In the lab, bulk Ag (phase not stated) shows a band gap of 0 eV (a metal, no gap). WC predicts that a (0001) slab of hcp Ag (P6_3/mmc) (9.7 Å slab) has a theoretical electronic band gap of 0.00 eV. SCAN gives HgCd5S6 (Pm) a theoretical electronic band gap of 1.06 eV. PBE0@PBE predicts that ZnK4As2 (R-3m) has a theoretical electronic band gap of 2.08 eV. HSEsol predicts that scacchite (MnCl2) (R-3m) (remark: not the ground state) has a theoretical electronic band gap of 4.38 eV. HSE06@PBE predicts that Li2SiO3 (Cmc21) has a theoretical electronic band gap of 7.17 eV. vdW-DF-cx gives a (11-20) slab of ordered Cd0.5Hg0.5S (P3m1) (6.2 Å slab) a theoretical electronic band gap of 1.63 eV. PBEsol gives a (11-20) slab of ordered Ge0.5Sn0.5S0.5Se0.5 (R3m) (6.0 Å slab) a theoretical electronic band gap of 0.39 eV. PBE0@PBE gives ordered Mg0.5Cd0.5I2 (C2/m) a theoretical electronic band gap of 3.89 eV. r2SCAN predicts that a (100) slab of Ga2InPAs2 (Imm2) (6.1 Å slab) has a theoretical electronic band gap of 0.71 eV. HSE06@PBE predicts that ZnNa2SiO4 (Pc) has a theoretical electronic band gap of 5.13 eV. As measured, SnSSe (alloy, P-3m1) has a band gap of 1.59 eV (nanostructure, diffuse reflectance). HSE06@PBE predicts that a 2D slab of SnSSe (P6_3mc) (thickness of 2 layers) has a theoretical electronic band gap of 1.43 eV. PBEsol gives a (010) slab of TiSiN2O (Cc) (8.7 Å slab) a theoretical electronic band gap of 1.77 eV. PBE predicts that a (11-20) slab of In2NP (P3m1) (5.8 Å slab) has a theoretical electronic band gap of 0.56 eV. WC gives a (11-20) slab of NbS (P-6m2) (9.8 Å slab) a theoretical electronic band gap of 0.00 eV. PBEsol gives a (100) slab of Sc2S2Se (I-4m2) (11.3 Å slab) (remark: doubtful: so small a gap may close between the k-points) a theoretical electronic band gap of 0.02 eV. When bulk CdSe (hexagonal, P63mc) is measured, the band gap is 1.7 eV. HSE06@PBE gives the (11-20) surface of wurtzite CdSe (P63mc) (10.8 Å film) a theoretical electronic band gap of 2.19 eV.